{"compound": "WMo2N3", "space_group": "P6_3/mmc, no. 194", "system": "(0001) plane strained biaxially by -1.6%", "method": "PET-OMat-S (machine-learned potential)", "volume [Å³ per atom]": 9.9}
{"compound": "Pt2Co2GeSi3", "space_group": "Pm, no. 6", "method": "MACE-MPA-0 (machine-learned potential)", "shear modulus (Hill average) [GPa]": 80.37, "Young's modulus (Hill average) [GPa]": 210.5}
{"compound": "NiZnTe2", "space_group": "R3m, no. 160", "method": "LDA", "mean Fermi velocity [10⁵ m/s]": 5.138}
{"compound": "Li3VO4", "space_group": "Pmn21", "system": "-0.75% biaxial strain in the (001) plane", "method": "PET-OMat-S+D3(BJ) (machine-learned potential)", "volume [Å³ per atom]": 10.4, "experiment": "unstrained Li3VO4 (Pmn21): volume 10.65 Å³/atom (diffraction)"}
{"compound": "KH2PO3S", "space_group": "Cm", "method": "PBE", "mean electron effective mass [electron masses]": 0.46}
{"compound": "HfZrSn4S12", "system": "two-dimensional structure, +1% uniaxial strain along the shortest lattice vector", "method": "PBE0@PBE", "ionization potential [eV]": 7.71}
{"compound": "Ga2PAs", "space_group": "P-4m2, no. 115", "system": "(100) plane strained biaxially by +0.5%", "method": "PBEsol", "volume [Å³ per atom]": 21.5}
{"compound": "In2GaP3", "space_group": "P3m1, no. 156", "system": "(0001) plane strained biaxially by +1.5%", "method": "HSE06@PBE", "computed smallest direct gap [eV]": 1.153}
{"compound": "cristobalite-type GeO2", "space_group": "P4_12_12, no. 92", "method": "PET-OMat-S+D3(BJ) (machine-learned potential)", "volume [Å³ per atom]": 14.6, "experiment": "GeO2 (P42/mnm): volume 9.23 Å³/atom (diffraction)"}
{"compound": "Pb2AlNbO6", "space_group": "P4/mmm, no. 123", "method": "MACE-MPA-0 (machine-learned potential)", "remark": "without LO-TO splitting", "highest zone-center phonon frequency [cm⁻¹]": 655}
{"compound": "TiMoN2", "space_group": "P63/mmc", "method": "AM05", "volume [Å³ per atom]": 9.6}
{"compound": "Pb2HfTiO6", "space_group": "Pmm2", "system": "+1.5% uniaxial strain along [010]", "method": "PBE", "lattice constant a [Å]": 4.047, "lattice constant b [Å]": 8.132, "lattice constant c [Å]": 4.245, "density [g/cm³]": 8.756, "mean distance to the nearest neighbour [Å]": 2.060, "shortest distance from Ti to its first shell of neighbours [Å]": 1.766}
{"compound": "CoPt2NiGe4", "space_group": "Pm, no. 6", "system": "uniaxial strain ∥ [100]: +0.8%", "method": "r²SCAN", "density of states within about 0.2 eV of the Fermi level [states/eV per atom]": 0.346, "energy relative to the unstrained cell [meV/atom]": 0.433, "uniaxial stress, positive in tension [GPa]": 1.175}
{"compound": "rock-salt CsCl", "space_group": "Fm-3m, no. 225", "method": "LDA", "static dielectric constant": 5.4, "experiment": "CsCl (Pm-3m): static permittivity 7.2"}
{"compound": "CsNaHI", "space_group": "P4mm", "method": "revPBE", "volume [Å³ per atom]": 41.0}
{"compound": "Si5C4Ge", "space_group": "Imm2, no. 44", "system": "uniaxial strain ∥ [010]: -2%", "method": "r²SCAN", "volume [Å³ per atom]": 11.8}